GFN1-xTB (tight binding) run on Si₃CGe₂ [P3m1], +1.5% biaxial strain in the (0001) plane finished: average volume per atom = 19.3 Å3/atom
LAK run on CsRbW₄O₁₂ [F-43m] finished: DOS within ~0.4 eV of EF = 0.499 states/eV per atom
DFT (LDA) run on In2GaAs3 [I-4m2] finished: formation enthalpy = -0.23 eV per atom
DFT-PBEsol run on Li₂ZnTiH₈ [P-1] (remark: doubtful) finished: CBM effective mass = 1.44 m0
GFN1-xTB (tight binding) run on GaB₃N₂As₂ [P3m1] finished: frequency of the lowest Γ-point optical mode (negative values denote imaginary frequencies) = 94.97 1/cm
WC run on In₂PbGeO₄ [P-3m1], at 4 GPa finished: DOS within ~0.2 eV of EF = 0.365 states/eV per atom
PET-OMat-S (machine-learned potential) run on MgZnSSe [P4/mmm] finished: average volume per atom = 18.8 Å3/atom
DFT-PBE run on PrLaAl₂Si₂ [Imm2] finished: average volume per atom = 22.4 Å3/atom
DFT-PBE run on Mn₂NiZnAl₄ [Pmmm], -4.5% biaxial strain in the (001) plane, other dimensions held finished: calculated bandgap energy = 0.00 eV
DFT (LDA) run on K₂PtSeS [Pmmm], -0.8% biaxial strain in the (001) plane finished: average volume per atom = 23.6 Å3/atom
PET-OMAD-S (machine-learned potential) run on Zr₃Si₃N₈ [R3] finished: average volume per atom = 11.7 Å3/atom
DFT-PBEsol run on Mn₃Ru₃AsP₂ [P-6], on the lattice of Mn3Ni3AsP2 finished: average nearest-neighbour interatomic distance = 2.271 Å, mean bond length between the Ru site and its 4 nearest neighbours = 2.252 Å
DFT-PBEsol run on ScInN₂ [R-3m], +2% biaxial strain in the (0001) plane finished: frequency of the lowest Γ-point optical mode (negative values denote imaginary frequencies) = 126.1 1/cm
DFT-PBEsol run on Co₃Fe [Pm-3m], on the lattice of Pt3Fe finished: average nearest-neighbour interatomic distance = 2.727 Å, mean bond length between the Co site and its 12 nearest neighbours = 2.727 Å
DFT-PBEsol run on Au₂PdIn₃Sn₆ [Cm], -1.5% biaxial strain in the (100) plane finished: unit cell dimension a = 24.17 Å, lattice parameter b = 4.281 Å, lattice parameter c = 5.717 Å, D_calc = 8.743 g/cm³, average nearest-neighbour interatomic distance = 2.791 Å, shortest Au nearest-neighbour distance = 2.798 Å
DFT-PBEsol run on NbTi₃O₈ [C2/m], +1.2% biaxial strain in the (100) plane (remark: doubtful: the average over energy may be far from the value at the Fermi level itself, and can even change the other way) finished: DOS within ~0.4 eV of EF = 0.362 states/eV per atom
DFT-PBEsol run on InGaS₂, sheet (remark: doubtful) finished: ionization energy = 6.55 eV
DFT (r2SCAN) run on trigonal tellurium [P3₂21] finished: calculated lowest direct bandgap = 0.509 eV; vs expt.: band gap 0.33 eV
rev-vdW-DF2 run on VMo₃SeTe₇, sheet finished: formation enthalpy = -0.20 eV per atom
DFT-PBE run on Ni₂In₃ [P-3m1] finished: DOS within ~0.2 eV of EF = 0.336 states/eV per atom
DFT-PBEsol run on Mg3SeTe2 [Imm2], -1.5% uniaxial strain along [100] finished: static dielectric constant κ = 7.8
DFT (r2SCAN) run on WSeTe, sheet finished: calculated bandgap energy = 1.42 eV
HSE06@PBE run on W₄S₇Te [Cm], +0.8% uniaxial strain along [100] finished: calculated lowest direct bandgap = 1.966 eV
DFT-PBE run on In₅ScN₆ [Pmm2] finished: average volume per atom = 15.8 Å3/atom